Simulation summary

Compound & Space group & Case & Theory & Remark & Result & measured \\
\hline
Ni6SnPb & Cmmm & - & PET-OMat-S (machine-learned potential) & - & G_Hill 47.24 GPa; Hill Young's modulus EH 128.3 GPa; highest zone-center phonon frequency of the computed cell 247.6 cm-1; enthalpy of mixing ΔH_mix from the I4/mmm end members Ni₃Sn and Ni₃Pb 2.384 meV per atom; νH 0.358; aggregate compressional wave velocity VP 4.500 km/s & - \\
LiAgS & F-43m & - & HSE & - & incompressibility 54 GPa & - \\
Hf₂WAg & P4/mmm & - & GGA-PBEsol & - & average volume per atom 18.6 Å3/atom & - \\
NaAlAsH & P6₃mc & under an applied pressure of 3 GPa & rSCAN & - & calculated minimum direct band gap 3.163 eV & - \\
LiZrRhGe & F-43m & - & r²SCAN & - & mass density 7.547 g/cc; avg. NN distance rNN 2.694 Å; lattice constant a 6.222 Å; mean Zr-site bond distance (CN = 8) 2.694 Å & - \\
Zn₂SnTe₄ & I-4 & - & HSE & - & c13 19.81 GPa; c33 44.65 GPa; c44 23.09 GPa; νH 0.239; aggregate compressional wave velocity VP 3.113 km/s; polycrystalline shear wave velocity 1.822 km/s & - \\
CoNi₃Ga₄Ge₄ & I-42m & - & r²SCAN & - & density of states N(E) averaged over approximately EF ± 0.4 eV 0.459 states/eV per atom & - \\
Sc₄La & I4/m & - & r²SCAN & - & density of states N(E) averaged over approximately EF ± 0.2 eV 1.668 states/eV per atom; free-carrier plasma energy averaged over all directions 2.964 eV; ⟨ρλ⟩ (orientational average) 13.50 10⁻¹⁶ Ω m²; basal-plane ρλ 14.80 10⁻¹⁶ Ω m² & - \\
SiS2-type beryllium diiodide & - & - & PET-MAD-S 1.6+D3(BJ) (machine-learned potential) & - & average κL at 300 K 1.781 W/m·K; mean phonon thermal conductivity κph at 300 K, excluding phonon-isotope scattering 1.781 W/m·K & - \\
ordered HfGa₀.₅Al₀.₅ & Fm-3m & - & DFT-LDA & - & density of states N(E) averaged over approximately EF ± 0.2 eV 1.054 states/eV per atom; mean Fermi velocity ⟨vF⟩ 4.298 10⁵ m/s & - \\
TaRhNiMn & I-4m2 & - & HSE & doubtful: it relaxed to a cell whose proportions differ from the given one's by over 8% & density of states N(E) averaged over approximately EF ± 0.4 eV 0.339 states/eV per atom; largest atomic spin magnetic moment 4.256 μ_B & - \\
ordered AlP₀.₂As₀.₄Sb₀.₄ & Imm2 & - & PET-OMat-S (machine-learned potential) & - & formation energy -0.35 eV/atom & - \\
Co4Ga3Ge & P4/mmm & +1% uniaxial strain along [110] & HSE & doubtful & average volume per atom 12.0 Å3/atom & - \\
Y2Ag2Sn & P2/m & - & r2SCAN+D3(BJ)-ATM & - & density of states N(E) averaged over approximately EF ± 0.4 eV 0.627 states/eV per atom & - \\
L12 CrNi₃ & - & - & r²SCAN & - & total magnetic moment per atom 0.55 μB/atom & - \\
SrCa₂NAs & P4/mmm & - & GGA-PBEsol & - & average volume per atom 22.5 Å3/atom & - \\
CrIrTe & Cmcm & - & rVV10 & - & density of states N(E) averaged over approximately EF ± 0.2 eV 0.432 states/eV per atom & - \\
CdYZn4 & P6/mmm & on the lattice of MgYZn4 & GGA-PBEsol & - & ρλ product along [001] 9.041 10⁻¹⁶ Ω m² & - \\
2H-WSe2 & P63/mmc & +3% biaxial strain in the (0001) plane & rVV10 & without LO-TO splitting & highest Γ-point phonon frequency 279 cm-1 & unstrained WSe2 (P63/mmc): highest zone-centre phonon 310 cm⁻¹ (resonant Raman scattering) \\
LaYCuZn & F-43m & lattice fixed to that of LaYAgZn & GGA-PBEsol & - & wavenumber of the lowest-lying optical phonon at the Brillouin zone centre (negative if imaginary) 62.30 cm-1 & - \\
HfAuAl & P-6m2 & - & r²SCAN & - & basal-plane ρλ 16.22 10⁻¹⁶ Ω m²; ρλ product along [001] 10.56 10⁻¹⁶ Ω m² & - \\
Na₂Pd₃ & C2/m & - & HISS & - & calculated band gap Eg 0.00 eV & - \\
ordered ZnSe₀.₇₅Te₀.₂₅ & Cm & - & GGA-PBEsol & - & Debye temperature from elastic wave velocities 254.9 K & - \\
Cd₂PbS₂Te & P3m1 & - & HSE & - & calculated band gap Eg 1.22 eV & - \\